Simulation summary

crystal	symmetry	system	functional	remark	result	lab value
monoclinic Cu2 Hg1 S2 Se1 Si1 Te1	Cm	+3% axial strain along [001] at fixed cross-section	SevenNet-l3i5 (machine-learned potential)	-	energy relative to the unstrained cell 5.366 meV/atom; uniaxial stress, positive in tension 2.503 GPa	-
rhombohedral Se6 Ta3 W1	R3	-	PBEsol	-	calculated band gap 0.00 eV	-
rhombohedral Hg1 S3 Te1 Zn3	R3m	under biaxial strain of +1.6% in the (0001) plane, other dimensions fixed	LDA	-	calculated band gap 0.00 eV	-
omega-phase titanium	-	uniaxial strain ∥ [0001]: +0.5%	PET-OMat-S (machine-learned potential)	-	energy relative to the unstrained cell 0.371 meV/atom; uniaxial stress, positive in tension 1.343 GPa	-
C6H2F4O2	P21/c	at 1 GPa	rVV10	-	calculated band gap 2.65 eV	-
cubic Cr3 Ge1	Fm$\bar{3}$m	-0.5% equibiaxial strain in (111)	PBEsol	-	orbital moment of the most magnetic element 0.002 μB; energy relative to the unstrained cell 0.747 meV/atom; mean in-plane stress, positive in tension -1.710 GPa	-
LiSb3O4Br2	Amm2	-	HSE06	-	calculated smallest direct gap 3.470 eV; hole mass (harmonic mean over directions) 0.847 m_e	-
cubic Cs2 Ir1 O6 Rb1	Fm$\bar{3}$m	-	r²SCAN	-	volume 19.4 Å³ per atom	-
rhombohedral Ag2 Br6 Mo1	R$\bar{3}$	-	r²SCAN+rVV10	-	lattice constant a 6.867 Å; lattice constant c 17.83 Å; density 5.414 g/cm³; mean distance to the nearest neighbour 2.623 Å	-
orthorhombic Al1 Co8 Nb1 Ti2	Fmmm	-1% equibiaxial strain in (001)	PET-OMAD-S (machine-learned potential)	-	volume 11.4 Å³ per atom	-
trigonal Nb1 S2 Se2 Sn1	P$\bar{3}$m1	-0.5% equibiaxial strain in (0001)	r²SCAN+D3(BJ)	-	calculated band gap 0.00 eV	-
rhombohedral Cd1 Ga4 Zn5	R$\bar{3}$m	-	r²SCAN	-	density 7.210 g/cm³; mean distance to the nearest neighbour 2.686 Å; lattice constant a 3.051 Å; lattice constant c 61.56 Å; mean distance from the Cd site to its 12 nearest neighbours 2.947 Å	-
orthorhombic Cs2 Li2 O4 Rh1	Immm	+1% equibiaxial strain in (001)	r²SCAN	-	largest spin moment on one atom 0.584 μB; energy relative to the unstrained cell 1.200 meV/atom; mean in-plane stress, positive in tension 1.448 GPa	-
Bi2O2S	Pnnm	+1.5% biaxial strain in the (100) plane	HSE06	-	volume 18.2 Å³ per atom	-
tetragonal Fe1 Lu4 Zn3	P4/mmm	-	PBEsol+DMFT	-	largest lasting moment of a d shell in the paramagnet 0.489 μB; largest instantaneous moment of a d shell 1.762 μB; mass enhancement of the quasiparticles 1.153	-
orthorhombic Cr1 Pt1	Pmma	-3% equibiaxial strain in (001)	PBEsol+DMFT	-	calculated band gap 0.00 eV	-
tetragonal As1 Ca1 Pt2	I$\bar{4}$2d	-	r²SCAN	-	density 8.400 g/cm³; mean distance to the nearest neighbour 2.604 Å; lattice constant a 4.962 Å; lattice constant c 16.23 Å; mean distance from the Ca site to its 12 nearest neighbours 3.465 Å	-
orthorhombic ZnGeP$_{2}$ (zinc germanium diphosphide)	Aem2	-	evGW0@r²SCAN	-	calculated band gap 0.97 eV	ZnGeP2 (chalcopyrite, I-42d): band gap 2.2 eV (298 K)
CaIn2Sb	P4/mmm	at 1.5 GPa	HISS	-	calculated band gap 0.00 eV	-
VMnCoPt	Pmmm	-	RPA@PBEsol	doubtful: it includes the strain energy of another functional's geometry	energy of formation -0.32 eV per atom	-
Sn3S2Te4	P3m1	+3% uniaxial strain along [11-20]	rev-vdW-DF2	-	mean transverse strain -1.816 %	-
kesterite copper zinc tin sulphide	-	uniaxial strain ∥ [110]: -3.6%	r²SCAN	-	volume 19.5 Å³ per atom	unstrained Cu2ZnSnS4 (I-4): volume 20.02 Å³/atom (293 K, diffraction)
orthorhombic Mg4 S1 Te3	Amm2	-	SCAN	-	calculated band gap 2.27 eV	-
monoclinic C$_{7}$H$_{6}$N$_{2}$	P2$_{1}$	at a pressure of 2 GPa	SCAN+rVV10	-	mean electron mass 2.59 electron masses	-
monoclinic H7 Sr1 Ta1	P2$_{1}$/m	-	PET-MAD-S 1.6 (machine-learned potential)	-	energy of formation -0.12 eV per atom	-
Ba4AsO6	R-3c	-	HSE12s+SOC	-	volume 17.8 Å³ per atom	-
triclinic C$_{14}$H$_{4}$S$_{12}$	P$\bar{1}$	-1.2% equibiaxial strain in (010)	r²SCAN+D3(BJ)-ATM	-	energy relative to the unstrained cell 0.498 meV/atom; mean in-plane stress, positive in tension -0.272 GPa	-
triclinic C$_{8}$H$_{9}$NOS	P$\bar{1}$	at a pressure of 4.5 GPa	HSE06+D3	-	volume 8.1 Å³ per atom	C8H9NOS (P-1) at ambient pressure: volume 10.35 Å³/atom (223 K, diffraction)
PdIr3GeSi3	R3	-	PET-OMat-S (machine-learned potential)	-	energy of formation -0.43 eV per atom	-
tetragonal Be2 Cd3 S3 Te2	I$\bar{4}$m2	-	HSE06	doubtful: it includes the strain energy of another functional's geometry	energy of formation -0.62 eV per atom	-
Na2ScCrO4	P2/m	-	RPA@r²SCAN	-	energy of formation -2.66 eV per atom	-
tetragonal Al1 Au1 Se4 Si1	I$\bar{4}$	-	MS2	-	energy of formation -0.46 eV per atom	-